DFT results

SnPO₄ [P2₁/c]
functional: r2SCAN
modulus of elasticity in shear: 42 GPa
E-modulus: 100 GPa

Y6Ge17 [P-62m]
functional: r2SCAN
mean atomic volume: 22.4 Å3/atom

Ho₃As₅O₁₂(404̄1) surface [R3]
functional: r2SCAN
remark: perhaps lowered by a distortion
γ_surf: 0.78 J/m²

Nb₇Co₆Au₈Sn₇(001) surface [Amm2]
functional: RPBE
RPBE adsorption energy of O: 2.22 eV
RPBE-calculated adsorption energy E_ads for OOH: 4.46 eV
RPBE ΔΔE_ads (O − OOH): -2.24 eV

CaAlSnN₃ [Cm]
functional: HSE06
calculated band gap E_g: 2.85 eV

garnet-type Dy₃Sc₂Ga₃O₁₂
functional: r2SCAN
remark: 4f moments left out
magnetic moment per atom: 0.00 Bohr magnetons per atom

Zr₂SbN₂ [P3̄m1]
functional: r2SCAN
ρ: 6.52 g cm⁻³
energy above the lowest-energy combination of other phases: 100 meV/atom
atomisation energy per atom: 6.16 eV per atom
Fermi-level density of states: 0.29 per eV per atom

V₃Re₄Al(211) surface [I4/mmm]
functional: r2SCAN
E_vac − E_F: 4.13 eV

CsRu₂O₆ [Fd3̄m]
functional: r2SCAN
modulus of elasticity in shear: 85 GPa
E-modulus: 210 GPa

NaSrLaW₃O₁₂ [I4̄]
functional: HSE06
formation energy per atom: -2.58 eV per atom

CsK₂Bi₂ScO₆ [P3̄]
functional: r2SCAN
mean atomic volume: 20.0 Å3/atom

Pb₃BiTe₄ [Pm3̄m]
functional: r2SCAN
ρ: 8.01 g cm⁻³
energy above the lowest-energy combination of other phases: 58 meV/atom
atomisation energy per atom: 2.85 eV per atom
Fermi-level density of states: 0.39 per eV per atom

SrMgTe₂ [I4/mcm]
functional: DD-r2SCANH with spin-orbit coupling
calculated band gap E_g: 2.41 eV

AuRh₂Te₄ [P1̄]
functional: r2SCAN+rVV10
formation energy per atom: -0.35 eV per atom

BaSr₂BiBr₃(100) surface [P4/mmm]
functional: r2SCAN
γ_surf: 0.27 J/m²

SrSiO3 [P212121]
functional: HSE06
calculated band gap E_g: 6.57 eV

Rb₂Ba₅F₁₂ [R3̄m]
functional: r2SCAN+rVV10
mean atomic volume: 20.7 Å3/atom

Pt₅Ga₃ [Cmmm], neutral Pt vacancy, Pt-rich chemical potentials
functional: r2SCAN
formation energy: 0.44 eV

manganese uranate [Pbcn]
functional: r2SCAN
calculated band gap E_g: 0.72 eV

potassium dihydrogen vanadate [P2₁2₁2₁]
functional: r2SCAN
modulus of elasticity in shear: 13 GPa
E-modulus: 33 GPa

LiY(CN2)2 [Pbcn]
functional: r2SCAN+rVV10
formation energy per atom: -0.90 eV per atom

NiMo₂O₇ [P2/c]
functional: r2SCAN+U+rVV10
ρ: 5.41 g cm⁻³
energy above the lowest-energy combination of other phases: 41 meV/atom

Cu3AsS4 [Pmn21]
functional: r2SCANh
formation energy per atom: -0.32 eV per atom
experiment: formation enthalpy -172.2 kJ/mol (powder, 298 K, EMF)

Pd₂FeGa [I4/mmm]
functional: r2SCAN
mean atomic volume: 14.1 Å3/atom